Computed values

1. InNaS2 [R-3m]: PET-OMat-S (machine-learned potential) (remark: without LO-TO splitting) top optical phonon 271 cm-1; vs experiment: InNaS2 (rhombohedral layered, R-3m): highest zone-centre phonon = 293 cm⁻¹ (film, 300 K, Raman)
2. AlGaNAs [P3m1]: r2SCAN density of states within about 0.4 eV of the Fermi level 0.086 states/eV per atom